Simulation summary

At the MACE-MPA-0 (machine-learned potential) level, rhombohedral aluminium carbide (space group No. 166) (biaxially strained by -1% in the (0001) plane) shows a volume of 11.5 Å³ per atom. As measured, unstrained Al4C3 (R-3m) has a volume of 11.42 Å³/atom (diffraction).
According to EAM (force field), intermetallic NiAl2 (space group No. 164) (remark: doubtful: it relaxed to a cell whose proportions differ from the given one's by over 8%) has a volume of 14.8 Å³ per atom.
At the MS2 level, ceria (CeO2) (space group Fm-3m) (at 6 GPa) shows a volume of 12.8 Å³ per atom. Experiment gives CeO2 (Fm-3m) at ambient pressure a volume of 13.19 Å³/atom (295 K, diffraction).
According to DFT (PBE), bcc metallic lithium (at 0.5 GPa) has a volume of 19.6 Å³ per atom. In experiments on Li (Im-3m) at ambient pressure, the volume is 21.05 Å³/atom (20 K, diffraction).
At the PET-OMAD-S (machine-learned potential) level, antifluorite potassium telluride shows a volume of 44.2 Å³ per atom. As measured, it has a volume of 46.50 Å³/atom (diffraction).
According to r2SCAN meta-GGA, Ti2RuAl5 (space group P4/mmm) has a volume of 15.2 Å³ per atom.
At the r2SCAN meta-GGA level, w-boron nitride (at 2.5 GPa) shows a volume of 5.9 Å³ per atom. When BN (F-43m) at ambient pressure is measured, the volume is 5.91 Å³/atom (diffraction).
According to PET-OMat-S (machine-learned potential), B3 zinc(II) oxide (biaxially strained by +1.5% in the (001) plane) has a volume of 12.5 Å³ per atom. In the lab, unstrained ZnO (P63mc) shows a volume of 11.90 Å³/atom (293 K, diffraction).